DFT results

Q: What does r²SCAN give for Mo5V3 (space group Im-3m)?
A: The B_0 is 248 GPa.

Task: estimate the OFR2 result for Hf4AgGaN2 (space group P-6m2).
Answer: N(E) within ~0.2 eV of E_F 0.387 states/eV per atom

Q: What does HSE give for ZrMgF6 (space group C2/m)?
A: The computed energy band gap is 9.2 eV.

Q: What does HSE give for YCsSe2 (space group R3m)?
A: The D_calc is 4.841 g/cm³, the average nearest-neighbor distance ⟨d_NN⟩ is 3.062 Å, the lattice constant a is 4.230 Å, the c is 25.22 Å and the ⟨d⟩ from the Y site to its 6 NNs is 2.895 Å.

Q: What does HSE give for AgSnGaF6 (space group P3) (-3% biaxial strain in the (0001) plane)?
A: The computed direct band gap is 5.260 eV.

Q: What does HSE give for RuTi4 (space group I4/m)?
A: The E_form is -0.4 eV/atom.

Q: What does r2SCAN+SOC give for Ca2RuRhN2 (space group Pmmm)?
A: The volume per atom is 16 Å³ per atom.

Task: estimate the OFR2 result for ZnV3Nb2 (space group Amm2).
Answer: N(E) within ~0.4 eV of E_F 1.138 states/eV per atom

Q: What does r²SCAN give for CsCaP (space group P-62m)?
A: The E_form is -0.3 eV/atom.

Q: What does GGA-PBEsol give for Be2PAt (space group I-42d)?
A: The B_0 is 56 GPa.

Task: estimate the GGA-PBEsol result for rhombohedral Al4C3 (space group R-3m) (+1.8% shear strain between [0001] and [11-20]).
Answer: low-frequency dielectric constant 17

Task: estimate the HSE result for MoSeTe (space group P-3m1).
Answer: N(E) within ~0.2 eV of E_F 0.311 states/eV per atom

Q: What does GGA-PBEsol give for TiW2Al2 (space group P4/mbm)?
A: The electrical resistivity at 300 K is 51 μΩ·cm.

Q: What does rVV10 give for H5NCl2 (space group Imm2) (at 2 GPa)?
A: The computed direct band gap is 5.409 eV.

Task: estimate the PET-OMAD-S+D3(BJ) (machine-learned potential) result for AgMgCsS2 (space group Cmme) (+3% biaxial strain in the (010) plane) (remark: without LO-TO splitting).
Answer: ω_max(Γ) 386 cm⁻¹

Task: estimate the MS2 result for TiGe2 (space group I4/mmm).
Answer: volume per atom 16 Å³ per atom
As measured, TiGe2 (Fddd) has a volume of 15.97 Å³/atom (diffraction).